Formula & Space group & System & Theory & Remark & Result & lab value \\
\hline
AlBr3 & - & sheet, on the lattice of IrBr3 & PBEsol & - & theoretical electronic band gap 4.09 eV & - \\
KScSTe & R3m & - & PBE & - & crystallographic density D$_{x}$ 3.638 g cm⁻³; mean nearest-neighbor separation 2.871 Å; lattice constant a 4.055 Å; lattice constant c 23.44 Å; average of the 6 shortest interatomic distances from the Sc site 2.800 Å & - \\
orthorhombic HfGeO$_{4}$ & Cmmm & - & PBE & - & shear sound speed (polycrystalline) 3.765 km/s; Debye temperature from elastic wave velocities 557.4 K & - \\
monoclinic TiWAl$_{6}$ & C2/m & - & WC & - & density of states N(E) averaged over approximately E$_{F}$ ± 0.2 eV 0.240 states/eV per atom & - \\
Ge3Si & P3m1 & +2.4% uniaxial strain along [11-20] & PET-OMAD-S (machine-learned potential) & - & strain energy E$_{s}$ 4.175 meV atom⁻¹; uniaxial stress σ (positive in tension) 2.518 GPa & - \\
orthorhombic Al$_{2}$B$_{2}$N$_{3}$P & Pmm2 & - & rev-vdW-DF2 & - & V/N 12.5 Å³ per atom & - \\
orthorhombic Sb$_{4}$S$_{3}$Se$_{3}$ & Pmc2$_{1}$ & [001] axis strained by +3.6%, remaining dimensions unchanged & PBE+D3(BJ) & - & hole eff. mass (directional harmonic avg.) 0.620 m₀; strain energy E$_{s}$ 3.592 meV atom⁻¹; uniaxial stress σ (positive in tension) 1.234 GPa & - \\
Ca2SbTaO6 & I4/m & - & MACE-MPA-0 (machine-learned potential) & - & E$_{f}$ -2.59 eV per atom & - \\
hexagonal WHfSi$_{2}$ & P$\bar{6}$m2 & - & PBE & - & crystallographic density D$_{x}$ 10.57 g cm⁻³; mean nearest-neighbor separation 2.619 Å; lattice constant a 3.088 Å; lattice constant c 7.957 Å; average of the 12 shortest interatomic distances from the Hf site 2.935 Å & - \\
GdNi2Ga10 & Cmcm & - & PBE+U & - & E$_{f}$ -0.24 eV per atom & - \\
cubic KTaO$_{3}$ & - & -3% equibiaxial strain in (001) & PBEsol & doubtful & hole eff. mass (directional harmonic avg.) 1.411 m₀ & - \\
TiNbSi2 & Cmmm & -1.2% biaxial strain in the (001) plane & PBE & - & density of states N(E) averaged over approximately E$_{F}$ ± 0.2 eV 0.543 states/eV per atom; strain energy E$_{s}$ 2.761 meV atom⁻¹; mean in-plane stress σ$_{∥}$ (positive = tensile) -2.284 GPa & - \\
TiTaMo2 & Fm-3m & - & r2SCAN & - & E$_{f}$ -0.11 eV per atom & - \\
MnP-type ZrTe & - & - & PBE & - & lattice constant a 7.433 Å; b-axis length 3.791 Å; lattice constant c 7.022 Å; crystallographic density D$_{x}$ 7.346 g cm⁻³; mean nearest-neighbor separation 2.889 Å & a = 7.391, b = 3.772, c = 6.943 Å (293 K, diffraction, on the paper's own axes) \\
hexagonal WZrRuN$_{3}$ & P$\bar{6}$ & - & AM05 & doubtful: it includes the strain energy of another functional's geometry & E$_{f}$ -0.25 eV per atom & - \\
rhombohedral TlBiS$_{2}$ & R$\bar{3}$m & - & PET-OMat-S (machine-learned potential) & - & lowest q = 0 optical phonon frequency ν$_{opt}$ (minus sign if imaginary) 37.33 1/cm & - \\